Y2S3 (Ia-3) was studied in DFT (r2SCAN), where its mean atomic volume equals 25.6 Å3/atom. Measurements on Y2S3 (P21/m) find a volume of 23.57 Å³/atom (293 K, diffraction).
Within DFT-PBEsol, Sc2IrNi2Pt (C2/c, monoclinic) is found to have a bulk modulus of 190 GPa.